Calculated properties

Compound & Symmetry & Case & Theory & Remark & Result & measured \\
\hline
TiNi3Al2 & P-3m1 & - & GGA-PBE & - & DOS within ~0.2 eV of E_F 0.387 states/eV per atom & - \\
SnGe10Si & Pm & - & r²SCAN & - & DOS within ~0.4 eV of E_F 0.028 states/eV per atom & - \\
Na2TaNbO6 & P4/m & - & GGA-PBEsol & doubtful & hole effective mass (harmonic mean over directions) 1.646 m_e & - \\
BiSbTe3 & - & Se at the Te position (Se(Te)) (next to 2 Bi and 1 Sb) in a sheet, 1 of 12 replaced & optB88-vdW & doubtful & ionisation energy 5.55 eV & - \\
GaP & - & (110) surface plane, thickness t = 3.9 Å & rSCAN & - & ionisation energy 5.90 eV & ionisation energy 5.95 eV ((110) face) \\
zinc-blende AlP & F-43m & - & PW91 & - & atomic volume 21.2 Å³ per atom & - \\
6R-CaSi2 & - & Al at the Si position (Al(Si)) (site 1 of 2), 1 of 16 replaced & r²SCAN & - & substitution energy E_sub 0.26 eV & - \\
InGaP2 & P3m1 & (11-20) surface plane, thickness t = 10.0 Å & PBEsol+D3 & - & ionisation energy 5.28 eV & - \\
Ag2CuSn & Pm & (010) surface plane, thickness t = 16.0 Å & r²SCAN & - & work function Φ 4.48 eV & - \\
Co2ZnGe & Fm-3m & (110) surface plane, thickness t = 6.0 Å & GGA-PBE & - & DOS within ~0.2 eV of E_F 0.930 states/eV per atom & - \\
ZnN2H4Se & P21 & neutral N on the Se site (N(Se)), 32-atom simulation cell, with respect to the elemental phases & optB88-vdW & doubtful: it includes the strain energy of another functional's geometry & defect formation enthalpy ΔH_f 2.80 eV & - \\
AlNb2 & P63/mmc & (11-20) surface, 9.3 Å film & GGA-PBE & - & work function Φ 4.29 eV & - \\
Ti2CuAl & Pmmm & - & PET-OMAD-S (machine-learned potential) & without LO-TO splitting & top zone-centre optical mode 332 cm^-1 & - \\
CsRbMnHgF6 & F-43m & - & PBEsol+U & doubtful & electron effective mass 0.50 m_e & - \\
rock-salt KF & - & (110) surface plane, thickness t = 3.8 Å & r2SCAN+D3(BJ)-ATM & - & ionisation energy 6.12 eV & KF (Fm-3m): ionisation energy 10.44 eV (photoelectric threshold) \\
diamond-cubic Ge & Fd-3m & (110) surface, 18.3 Å film, hydrogen-capped & GGA-PBE & - & distance between the slab's top and bottom atomic planes, not counting H 16.20 Å; d_min (non-H atoms only) 2.470 Å & - \\
BaIr2P2 & I4/mmm & Se at the P position (Se(P)), 1 of 10 replaced & r²SCAN & - & DOS within ~0.4 eV of E_F 0.374 states/eV per atom & - \\
Hf4CN2 & I-4m2 & Sn at the Hf position (Sn(Hf)) (4-fold site), 1 of 20 replaced & r2SCAN+D3(BJ)-ATM & - & DOS within ~0.4 eV of E_F 0.397 states/eV per atom & - \\
CuRu3 & Pm-3m & (111) surface plane, thickness t = 4.3 Å & GGA-PBEsol & - & work function Φ 5.25 eV & - \\
ZrMoSe4 & P-6m2 & - & WC & - & DOS within ~0.4 eV of E_F 0.250 states/eV per atom & - \\
ScHfCo2 & Fm-3m & - & GGA-PBE & - & a-axis length 6.287 Å; mass per unit volume 9.125 g/cc; mean nearest-neighbour distance 2.722 Å; separation of the closest pair of atoms 2.722 Å & - \\
SiGeO4 & P-4m2 & neutral vacancy on the O sublattice (V(O)) (next to 2 Ge), 24-atom simulation cell, with respect to the elemental phases & SevenNet-0 (machine-learned potential) & doubtful: it includes the strain energy of another functional's geometry & defect formation enthalpy ΔH_f 3.29 eV & - \\
TaNb2N3 & P-6m2 & neutral native N interstitial (N(i)), 24-atom simulation cell, with respect to the elemental phases & GGA-PBEsol & - & defect formation enthalpy ΔH_f 4.79 eV & - \\
monoclinic BaBiO3 & C2/m & - & MS2 & - & DOS within ~0.4 eV of E_F 0.064 states/eV per atom & - \\